DFT results

When Pb5SnSe6 (P2/m) is calculated with DFT-PBE, the volume per atom is 30 Å³/atom.

When Pb2SeTe (Pmc21) (+1.5% biaxial strain in the (100) plane) is calculated with MACE-MPA-0 (machine-learned potential), the volume per atom is 34 Å³/atom.

We ran rVV10 on SnZnO2 (P4mm) (at 6 GPa) and found that its volume per atom is 15 Å³/atom.

We ran DFT-PBEsol on rock-salt SnTe (Fm-3m) and found that its volume per atom is 31 Å³/atom. Measurements on it find a volume of 31.55 Å³/atom (diffraction).

When W2Mo2S7Se (Cm) (-1.2% biaxial strain in the (100) plane) is calculated with PET-OMat-S+D3(BJ) (machine-learned potential), the volume per atom is 18 Å³/atom.

We ran DFT-PBEsol on fluorite-type Al2Cu and found that its volume per atom is 16 Å³/atom. As measured, Al2Cu (I4/mcm) has a volume of 14.96 Å³/atom (diffraction).

When Sr2NbTiO6 (P4/mmm) is calculated with PET-OMat-S (machine-learned potential), the volume per atom is 13 Å³/atom.

We ran DFT-PBEsol on YScN2 (Fd-3m) and found that its volume per atom is 13 Å³/atom.

When BaHgPb (C2/m) (+1.5% biaxial strain in the (001) plane) is calculated with DFT-PBEsol, the volume per atom is 33 Å³/atom.

When Fe2Pt3Ni3 (Pmm2) (+1.6% biaxial strain in the (001) plane) is calculated with DFT-PBEsol, the volume per atom is 13 Å³/atom.

We ran MACE-MPA-0 (machine-learned potential) on L12 Pd3Fe (Pm-3m) and found that its volume per atom is 15 Å³/atom.

When In2BiSe4 (P4/nnc) is calculated with DFT (LDA), the volume per atom is 29 Å³/atom.